DFT results

V₅CuOs₄ (P4/mmm) by DFT-PBEsol -> formation energy per atom -0.14 eV atom⁻¹
MoTaSnS6 (Cm) by DFT-HSE06 (remark: doubtful: it includes the strain energy of another functional's geometry) -> formation energy per atom -0.71 eV atom⁻¹
In6AlP7 (R3m) by DFT-r2SCAN -> formation energy per atom -0.41 eV atom⁻¹
InAl₅As₃Bi₃ (P3m1) by DFT (LDA) -> formation energy per atom -0.11 eV atom⁻¹
Mg₂HgSSe₂ (Cmc2₁) by SevenNet-l3i5 (machine-learned potential) -> formation energy per atom -0.90 eV atom⁻¹
BaZrNi₂Sb₂ (R3m) by WC (remark: doubtful: it includes the strain energy of another functional's geometry) -> formation energy per atom -0.69 eV atom⁻¹
Mo₂TiVSe₈ (Pmm2) by DFT-r2SCAN (remark: doubtful: it includes the strain energy of another functional's geometry) -> formation energy per atom -0.81 eV atom⁻¹
AgNaIn2Se4 (I-42m) by OFR2 -> formation energy per atom -0.65 eV atom⁻¹
Mg₂Cd₂TeSe₃ (Cm) by WC (remark: doubtful: it includes the strain energy of another functional's geometry) -> formation energy per atom -0.79 eV atom⁻¹
InAs2Al2P5 (C2221) by optPBE-vdW (remark: doubtful: it includes the strain energy of another functional's geometry) -> formation energy per atom -0.13 eV atom⁻¹
RbKNaSb (P6₃mc) by DFT-PBEsol -> formation energy per atom -0.42 eV atom⁻¹
C10H8Br2Cl2As2Pt (P-1) by HSE06+D3(BJ) -> formation energy per atom 0.00 eV atom⁻¹
WPd2NiGe2 (P-4m2) by DFT-r2SCAN -> formation energy per atom -0.03 eV atom⁻¹
Li₂AuBi (Cmcm) by WC -> formation energy per atom -0.39 eV atom⁻¹
LiBrF₆ (R3̄m) by optB88-vdW -> formation energy per atom -1.47 eV atom⁻¹
SnZnSSe (P3m1) by DFT-HSE06 (remark: doubtful: it includes the strain energy of another functional's geometry) -> formation energy per atom -0.52 eV atom⁻¹
NbVS₄ (C2/m) by DFT (LDA) (remark: doubtful: it includes the strain energy of another functional's geometry) -> formation energy per atom -1.28 eV atom⁻¹
LaIrGaSi (Cmcm) by DFT (LDA) -> formation energy per atom -0.89 eV atom⁻¹
Hf₂Ir₂Co₂InPb (P4̄m2) by DFT-PBEsol -> formation energy per atom -0.34 eV atom⁻¹
Na4NpO5 (I4/m) by DFT-PBEsol -> formation energy per atom -2.21 eV atom⁻¹; vs experiment: formation enthalpy -2300 kJ/mol (298.15 K, solution calorimetry)
CsAuS2 (Cmcm) by DFT-HSE06 -> formation energy per atom -0.63 eV atom⁻¹
Zr₂Ti₂Hg (Cmmm) by DFT (LDA) (remark: doubtful: it includes the strain energy of another functional's geometry) -> formation energy per atom -0.06 eV atom⁻¹
Au₃Cu₃Ga₂ (Pmmm) by DFT-PBEsol -> formation energy per atom -0.11 eV atom⁻¹
SnH₃BCl₅NSi (P2₁/m) by r²SCAN+D3(BJ) -> formation energy per atom -0.79 eV atom⁻¹